First-principles data

GGA-PBEsol run on ScGeInTe4, atomically thin sheet (remark: doubtful) finished: work function = 5.08 eV
LDA run on MgGeO2 (space group P4mm) finished: computed band gap = 1.03 eV
GGA-PBE run on YInGa2O6 (space group R3) finished: mean electron effective mass = 0.27 m_e
GGA-PBEsol run on GeSc2Se2Te2 (space group P1) finished: density = 5.396 g/cm³, mean distance to the nearest neighbour = 2.702 Å, lattice constant a = 6.775 Å, lattice constant b = 6.853 Å, lattice constant c = 8.035 Å
GGA-PBE run on ZrTe2, atomically thin sheet, +0.75% biaxial strain in its plane finished: computed band gap = 0.00 eV
r2SCAN+D3(BJ) run on Ta2W2Se7Te (space group P1) finished: density = 8.890 g/cm³
r²SCAN run on GeSiO4 (space group Cc), +1% biaxial strain in the (100) plane finished: lattice constant a = 9.052 Å, lattice constant b = 4.883 Å, lattice constant c = 8.862 Å, density = 3.060 g/cm³, mean distance to the nearest neighbour = 1.632 Å, shortest distance from O to its first shell of neighbours = 1.601 Å
GGA-PBEsol run on alpha-LiAlO2 (space group R-3m), -1.2% biaxial strain in the (0001) plane finished: volume = 7.9 Å³/atom; vs experiment: unstrained LiAlO2 (P41212): volume = 10.43 Å³/atom (345 K, diffraction)